{"compound": "VAu3", "space_group": "Pm-3m", "method": "PBEsol+DMFT", "long-time d-shell moment in the paramagnet (maximum over sites) [μ_B]": 3.336, "largest instantaneous d-shell magnetic moment [μ_B]": 3.489}
{"compound": "Pb4Ga4GeS12", "space_group": "P-42_1c", "system": "biaxially strained by +1.2% in the (001) plane", "method": "r2SCAN meta-GGA", "remark": "without LO-TO splitting", "ω_max(Γ) [1/cm]": 398}
{"compound": "LiGa3As2Se2", "space_group": "P-4m2", "method": "rev-vdW-DF2", "average volume per atom [Å³/atom]": 23.3}
{"compound": "Ga3BN2P2", "space_group": "P3m1", "method": "r2SCAN meta-GGA", "electronic DOS in a window of about ±0.2 eV centered on the Fermi energy [states/eV per atom]": 0.070}
{"compound": "NbCo2Al5", "space_group": "I4/mmm", "method": "vdW-DF2", "electronic DOS in a window of about ±0.2 eV centered on the Fermi energy [states/eV per atom]": 0.175}
{"compound": "Ru5Pt4", "space_group": "I4/mmm", "system": "+2% uniaxial deformation along [110]", "method": "HSE06 hybrid DFT", "theoretical Eg [eV]": 0.00}
{"compound": "MnFeSn", "space_group": "Pnma", "method": "r2SCAN meta-GGA", "magnetization M [μB per atom]": 2.12}
{"compound": "Ba6Zn5O15", "space_group": "R32", "method": "r2SCAN meta-GGA", "remark": "doubtful: a missing or small moment may come from starting with too little spin, or none", "electronic DOS in a window of about ±0.4 eV centered on the Fermi energy [states/eV per atom]": 1.050}
{"compound": "ZnY2Cu2", "space_group": "P4/mbm", "method": "DFT (PBEsol)", "theoretical Eg [eV]": 0.00}
{"compound": "In2Ga4SeS5", "space_group": "Cm", "method": "SevenNet-l3i5+D3(BJ) (machine-learned potential)", "compression modulus [GPa]": 36}
{"compound": "CdMg3Se2Te2", "space_group": "R3m", "method": "r²SCAN+rVV10", "electron effective mass m* [m0]": 0.18}
{"compound": "elemental nitrogen", "space_group": "C2/m", "system": "P = 1 GPa", "method": "HSE06+D3", "theoretical smallest direct gap [eV]": 9.466, "measured": "N2 (Pa-3): optical gap 8.5 eV (film, 6 K, VUV absorption)"}